Crystal	Symmetry	Case	Functional	Calculated band gap [eV]	experimental value
InAlAsBi	Pmm2	-	SCAN	0.00	-
KNaHI	P4mm	-	HSE06@PBE	4.46	-
rutile tin(IV) oxide	-	+2% biaxial strain parallel to (001), zero out-of-plane strain	mBJ	2.47	unstrained SnO2 (rutile, P42/mnm): band gap = 3.7 eV (0 K)
ordered Ge₀.₆₂₅Si₀.₃₇₅	Cm	biaxially strained by +1% in the (001) plane	optB88-vdW	0.17	-
HfZrO4	P-4m2	-1.6% uniaxial strain along [001]	DFT (PBEsol)	4.09	-
Ba2BiNbO6	I4/m	-	DFT (r2SCAN)	2.55	Ba2BiNbO6 (double perovskite, R-3): band gap = 2.8 eV (film, 300 K, UV-vis-NIR absorption)
LaAuO₂	P6̄m2	-	LDA (VWN)	0.00	-
HfSiC₂	R3m	-	GW (G0W0 from PBE)	1.62	-
Ga2PAs	Pmn21	-	WC	0.94	Ga2PAs (alloy, F-43m): band gap = 2.0 eV (300 K)
ZnRh₂O₄ (zinc rhodate)	Fd3̄m	-	TPSS	1.11	band gap = 2.2 eV (spinel, approximate)
Ge3Si3P8	Pm	-	DFT-LDA	0.00	-
Zr₂InC MAX phase	-	uniaxial strain ε = -1% along [0001]	DFT (r2SCAN)	0.00	-